[r²SCAN] Sr4GaRuO8 [No. 65]: theoretical lowest direct bandgap = 1.57 eV
[r²SCAN+U] Cr3(P2O7)2 [P-1]: theoretical lowest direct bandgap = 2.00 eV
[r²SCAN+rVV10] copper(I) azide [No. 141]: theoretical lowest direct bandgap = 1.08 eV; vs experimental value: CuN3 (I41/a): band gap = 4.17 eV
[r²SCAN] AgBi2RhO6 [No. 146]: theoretical lowest direct bandgap = 0.29 eV, theoretical fundamental gap including spin–orbit effects = 0.24 eV
[r²SCAN] grossular (Ca3Al2Si3O12): theoretical lowest direct bandgap = 5.87 eV
[r²SCAN] Bi3InO7 [No. 20]: theoretical lowest direct bandgap = 0.32 eV, theoretical fundamental gap including spin–orbit effects = 0.23 eV
[r²SCAN] natisite-type Na2TiGeO5: theoretical lowest direct bandgap = 4.00 eV
[r²SCAN] CdGaPS [No. 160]: theoretical lowest direct bandgap = 1.68 eV
[r²SCAN] MgSiAsP [No. 24]: theoretical lowest direct bandgap = 1.56 eV
[r²SCAN] Ca2TiO4 [No. 139]: theoretical lowest direct bandgap = 2.66 eV
[r²SCAN+rVV10] LaBi5O9 [No. 8]: theoretical lowest direct bandgap = 1.49 eV, theoretical fundamental gap including spin–orbit effects = 1.43 eV
[r²SCAN+rVV10] gamma-Sr2GeSe4: theoretical lowest direct bandgap = 2.12 eV; vs experimental value: band gap = 2.0 eV (optical)
[r²SCAN] CaY2O4 [Fd-3m]: theoretical lowest direct bandgap = 4.92 eV
[r²SCAN] Li3NbO4 [P2/c]: theoretical lowest direct bandgap = 4.48 eV
[r²SCAN] Mg4SiS6 [No. 9]: theoretical lowest direct bandgap = 3.32 eV
[r²SCAN+rVV10] SnTaNbO6 [Cm]: theoretical lowest direct bandgap = 2.62 eV, theoretical fundamental gap including spin–orbit effects = 2.18 eV
[r²SCAN+U] ZnMn2SnO6 [No. 146]: theoretical lowest direct bandgap = 0.84 eV, theoretical fundamental gap including spin–orbit effects = 0.73 eV
[r²SCAN+rVV10] tungsten oxide tetrafluoride [No. 79]: theoretical lowest direct bandgap = 5.13 eV, theoretical fundamental gap including spin–orbit effects = 4.87 eV
[r²SCAN+U] manganese(II) tetrafluoroborate [No. 62]: theoretical lowest direct bandgap = 6.59 eV
[r²SCAN] Ca6ZrO8 [No. 225]: theoretical lowest direct bandgap = 4.63 eV
[r²SCAN] BaSrHfSnO6 [No. 216]: theoretical lowest direct bandgap = 4.88 eV, theoretical fundamental gap including spin–orbit effects = 4.88 eV
[r²SCAN+rVV10] AgBiSeS [No. 186]: theoretical lowest direct bandgap = 1.22 eV, theoretical fundamental gap including spin–orbit effects = 0.57 eV
[r²SCAN] lanthanum oxyhydride [No. 129]: theoretical lowest direct bandgap = 3.00 eV
[r²SCAN+rVV10] Cd3BeTe4 [No. 215]: theoretical lowest direct bandgap = 1.71 eV, theoretical fundamental gap including spin–orbit effects = 1.45 eV